First-principles data

PBE+D3 run on InGaTe2, sheet (remark: doubtful) finished: electron affinity = 4.14 eV
r²SCAN run on titanium tribromide (TiBr3), isolated sheet, uniaxial strain of +0.75% parallel to the shortest primitive vector finished: valence band maximum below the vacuum level = 5.20 eV
MACE-MPA-0 (machine-learned potential) run on Na2InCrO4 [C2/m] finished: compression modulus = 98 GPa
HSE run on Ga3Al3PAs5 [P3m1] finished: theoretical direct band gap = 2.113 eV
PET-OMat-S (machine-learned potential) run on ZrSi4C5 [R3m] finished: frequency of the lowest Γ-point optical mode (negative values denote imaginary frequencies) = -33.14 1/cm
PW91 run on strontianite (strontium carbonate) [Pnma] finished: theoretical energy band gap = 4.48 eV
AM05 run on MgCoO2 [Pmn21], +2% biaxial strain in the (010) plane, other dimensions held finished: maximum site-projected spin moment = 2.498 μB
PBE+D3(BJ) run on ordered W0.25Mo0.75S1.25Se0.75 [Pm], +1% strain applied along the [010] axis finished: maximum first-shell S–neighbour separation r_max = 2.417 angstrom, mean transverse normal strain = -0.176 %
GGA-PBEsol run on wurtzite magnesium telluride, ε_biax = -3.6% in the (0001) plane, all other strains zero finished: E_strain = 24.21 meV/atom, average in-plane stress (tensile positive) = -3.440 GPa
HSE06@PBE run on tungsten ditelluride (WTe2), isolated sheet, +1.6% in-plane uniaxial strain perpendicular to the shortest lattice vector, other dimensions fixed finished: theoretical direct band gap = 1.555 eV
GGA-PBEsol run on Pt3NiGeSi3 [Pm], at 16 GPa finished: volume per atom = 13.5 A^3/atom
rigid-ion Morse (force field) run on gadolinium aluminate (GdAlO3) [R-3c], +3% strain applied along the [1-100] axis (remark: doubtful: the cells may differ in a second way, such as a distortion that only some of them made, so their differences needn't come from the stated change) finished: E_strain = 2.492 meV/atom, tension-positive uniaxial stress = 5.883 GPa
HSEsol run on ordered MnSe0.5Te0.5 [R3m], AFM stacking of FM (10-10) layers finished: theoretical energy band gap = 2.08 eV [measured: MnSe0.5Te0.5 (alloy, P63mc): band gap 2.7 eV (film, UV-visible optical transmission)]
GGA-PBEsol run on ordered BaHf0.5Zr0.5O3 [P4/mmm], in the unit cell of Pb2HfZrO6 finished: me* = 0.47 m0
GW (G0W0@PBEsol) run on β-HGaO2 finished: theoretical energy band gap = 5.50 eV [measured: HGaO2 (α, Pnma): optical gap 5.27 eV (direct allowed transition, sol-gel dip-coated film on quartz, UV-VIS absorption)]
GGA-PBEsol run on hexagonal lanthanum oxide [P-3m1] finished: E_form = -3.48 eV/atom [measured: formation enthalpy -447.3 kcal/mol]